formula & space group & expt. & theory & remark & result \\
\hline
TiBr4 & Pa-3 & volume 35.67 Å³/atom (diffraction) & SCAN & - & volume 36.5 Å³ per atom \\
CuCrO2 & R-3m & smallest direct gap 3.24 eV (powder, 295 K, diffuse reflectance) & r2SCAN+rVV10 & - & calculated least direct gap 2.20 eV \\
α-Mn2O3 & #61 & Mn2O3 (ζ, perovskite, P-1): band gap 0.45 eV (direct) & PBE+U & - & calculated band gap 0.00 eV \\
skutterudite Os4CeP12 & - & - & rev-vdW-DF2 & - & elastic constant C33 347 GPa; elastic constant C44 118 GPa; elastic constant C66 118 GPa \\
alpha-GeSe & #62 & band gap 1.13 eV (single crystal, room-temperature absorption) & HSE06 hybrid DFT & - & calculated band gap 1.40 eV \\
cubic GdB6 & #221 & - & B3LYP & in its own antiferromagnetic order & net moment 0.00 μB per atom \\
orthorhombic Rb4GeP4Se12 & #29 & volume 30.18 Å³/atom (293 K, diffraction) & MS2 & - & volume 31.8 Å³ per atom \\
rhombohedral BiAgP2Se6 & #148 & a = 6.644, c = 39.636 Å (powder X-ray diffraction) & AM05 & it relaxed far from the starting structure & lattice constant a 6.636 Å; lattice constant c 65.948 Å \\
thio-LISICON Li4GeS4 & - & - & r2SCAN+rVV10 & - & cohesive energy 3.75 eV per atom \\
orthorhombic CuDy2BaO5 & #62 & static permittivity 14.9 (ceramic, microwave frequency) & r2SCAN+D4, with PBEsol+U's ε∞ & - & static permittivity 18.0 \\
orthorhombic Au3Hf & #59 & - & BLYP & - & energy of formation -0.47 eV per atom \\
ε-SnCu3 & #63 & SnCu3 (phase not stated): formation enthalpy -8 kcal/mol (298 K) & vdW-DF2 & - & energy of formation 0.11 eV per atom \\
cubic Laves phase Fe2Y & - & ordered moment 1.77 μB (MgCu2 type, for Fe) & PBE+D3 & - & spin moment of Y 0.29 μB; spin moment of Fe 1.80 μB \\
tetragonal Au2Ho & #139 & - & BEEF-vdW & - & energy of formation -0.86 eV per atom \\
rhombohedral Fe2LuO4 & #166 & saturation moment per atom 0.4143 μB (charge-ordered layered rhombohedral-derived, magnetisation) & RPBE & in its own antiferromagnetic order & net moment 0.00 μB per atom \\
Ni3Sn-type LaAl3 & P63/mmc & a = 6.662, c = 4.609 Å (hexagonal, Mg3Cd type) & optB88-vdW & - & lattice constant a 6.722 Å; lattice constant c 4.596 Å \\
rhombohedral RbClO3 & #160 & a = 6.092, c = 8.129 Å (KBrO3 type) & HSE06+D3 & - & lattice constant a 6.022 Å; lattice constant c 8.130 Å \\
monoclinic WMnO4 & #13 & - & PBE0 & - & highest phonon at Γ with LO-TO splitting 915 cm⁻¹ \\
orthorhombic Ga2SrS4 & #70 & - & DFT (PBE) & - & calculated least direct gap 2.88 eV \\
monoclinic CaSi2O5 & - & volume 10.00 Å³/atom (diffraction) & HSE06+D3 & - & volume 9.8 Å³ per atom \\
rhombohedral K3B6O10Br & #160 & - & HSE06 hybrid DFT & - & calculated least direct gap 6.64 eV \\
GdScO3 & Pnma & - & revPBE+D3 & - & electronic permittivity 4.96 \\
tephroite (Mn2SiO4) & - & formation enthalpy -413.5 kcal/mol (tephroite, 298 K) & vdW-DF-cx & - & energy of formation -2.02 eV per atom \\
monoclinic In3AgK2Se6 & #15 & volume 29.69 Å³/atom (293 K, diffraction) & DFT-LDA & - & volume 28.3 Å³ per atom \\
LiN3 & C2/m & bulk modulus 19.1 GPa (equation of state) & vdW-DF-cx, Reuss's bound, as under hydrostatic pressure & - & bulk modulus 30 GPa \\
hexagonal ZrCl3 & #193 & - & DFT (PBEsol) & - & spin moment of Zr 0.00 μB \\
tetragonal BiOBr & - & - & RPBE & it relaxed far from the starting structure; the highest of several in any direction & LO phonon at Γ 481 cm⁻¹ \\
orthorhombic perovskite OsNaO3 & - & - & optB86b-vdW & - & energy of formation -1.41 eV per atom \\
cubic Y2O3 & #206 & cohesive energy 7.257 eV per atom (heats of formation) & r2SCAN meta-GGA & - & cohesive energy 7.21 eV per atom \\
fergusonite NbSmO4 & - & - & PBE+D3 & - & energy of formation -3.18 eV per atom \\
tetragonal Ta2CoO6 & #136 & - & BLYP & - & energy of formation -2.53 eV per atom \\
orthorhombic VCsO3 & #57 & volume 19.11 Å³/atom (diffraction) & BLYP & it relaxed far from the starting structure & volume 25.0 Å³ per atom \\